Calculated properties

r2SCAN+rVV10 gives Cu2ZnSiTeSe3 (space group P1) (temperature: 300) a lattice thermal conductivity along c at 300 K by the Boltzmann equation in r2SCAN of 5.13 W/(m K).
In the lab, Ca2IrO4 (P-62m) shows a volume of 11.70 Å³/atom (diffraction). r²SCAN gives Ca2IrO4 (space group P-62m) a volume of 12.0 Å³/atom.